cubic CaCd3F8 [Pm-3m]
functional: BEEF-vdW
calculated band gap: 3.59 eV

orthorhombic In4NP2As [Amm2]
functional: GGA-PBEsol
elastic Debye temperature: 265.1 K

tetragonal Hf6MoWCo4 [I4/mmm], on the lattice of Al6MoWCo4
functional: PET-OMat-S (machine-learned potential)
lowest optical phonon at the zone centre (negative if imaginary): 75.09 cm⁻¹

monoclinic YInSe2S [Cc]
functional: SevenNet-0 (machine-learned potential)
transverse speed of sound in a polycrystal: 1.546 km/s
elastic Debye temperature: 173.4 K

orthorhombic ordered W0.5Mo0.5Ge2 [Cmmm]
functional: HSE
density of states within about 0.2 eV of the Fermi level: 0.083 states/eV per atom

trigonal Cd8S7O [P3m1]
functional: B3LYP
calculated band gap: 2.03 eV

BI3 [P63/m], at 4 GPa
functional: PET-OMat-S+D3(BJ) (machine-learned potential)
lowest optical phonon at the zone centre (negative if imaginary): 30.30 cm⁻¹

RbCaSbCl6 [P312]
functional: LDA
remark: doubtful: it relaxed to a cell whose proportions differ from the given one's by over 8%
mean electron mass: 0.91 electron masses

LaOBr [P4/nmm], at 0.5 GPa
functional: HSE
calculated band gap: 5.35 eV
lab value: LaOBr (P4/nmm) at ambient pressure: optical gap = 5.35 eV (powder, diffuse reflectance edge)

Ca2LaNbO6 [I4/m]
functional: r²SCAN
mean electron mass: 0.97 electron masses

orthorhombic In2Ga4AlP7 [Imm2], -2% uniaxial strain along [100]
functional: r²SCAN
energy relative to the unstrained cell: 3.583 meV/atom
uniaxial stress, positive in tension: -2.661 GPa

cubic Ba2ZrTaO6 [Fm-3m]
functional: rMS-RPBEl
energy of formation: -2.94 eV per atom